Calculated properties

At the HSE06 hybrid DFT level, monoclinic Mg$_{3}$SeS$_{2}$ [Cc, #9] shows a cell volume per atom of 23.9 Å^3/atom.
According to vdW-DF-cx, orthorhombic LuSe$_{2}$ [Immm, #71] has a cell volume per atom of 22.6 Å^3/atom.
At the r²SCAN+rVV10 level, triclinic Bi$_{4}$(O$_{2}$)F$_{10}$ [P-1, #2] shows a cell volume per atom of 13.3 Å^3/atom.
At the r²SCAN+rVV10 level, triclinic (OF$_{2}$)(PF$_{5}$) [P-1, #2] shows a cell volume per atom of 13.0 Å^3/atom.
According to r2SCAN meta-GGA, tetragonal RuZn$_{5}$ [I4, #79] has a cell volume per atom of 14.6 Å^3/atom.
At the r2SCAN meta-GGA level, tetragonal SrPt$_{2}$S$_{3}$ [P4$_{1}$2$_{1}$2, #92] shows a cell volume per atom of 23.1 Å^3/atom.
At the r2SCAN meta-GGA level, tetragonal K$_{2}$Zn$_{3}$Sn$_{2}$Sb$_{6}$ [I-4, #82] shows a cell volume per atom of 30.5 Å^3/atom.
Experiment gives MoO3 (Pnma) a volume of 12.69 Å³/atom (diffraction). According to HSE06 hybrid DFT, trigonal molybdenum trioxide [P31c, #159] has a cell volume per atom of 12.7 Å^3/atom.
At the r2SCAN meta-GGA level, Zr8Re [P-6m2] shows a cell volume per atom of 21.9 Å^3/atom.
According to r2SCAN meta-GGA, orthorhombic Y$_{3}$AlPo$_{6}$ [Cmc2$_{1}$, #36] has a cell volume per atom of 35.5 Å^3/atom.
According to r2SCAN meta-GGA, cubic WFe$_{2}$Zn [Fm-3m, #225] has a cell volume per atom of 12.9 Å^3/atom.
Experimentally, SiS2 (I-42d) has a volume of 21.34 Å³/atom (diffraction). According to r²SCAN+rVV10, orthorhombic silicon disulfide [Fdd2, #43] has a cell volume per atom of 23.6 Å^3/atom.
At the r²SCAN+rVV10 level, BaSrPH [C2/m] shows a cell volume per atom of 26.5 Å^3/atom.
At the r2SCAN meta-GGA level, YCrWO6 [P312] shows a cell volume per atom of 12.1 Å^3/atom.
According to r²SCAN+rVV10, tetragonal MgIn$_{2}$SnP$_{4}$ [I-42m, #121] has a cell volume per atom of 25.1 Å^3/atom.
At the r2SCAN meta-GGA level, monoclinic Li$_{5}$SbO$_{5}$ [C2/m, #12] shows a cell volume per atom of 9.9 Å^3/atom.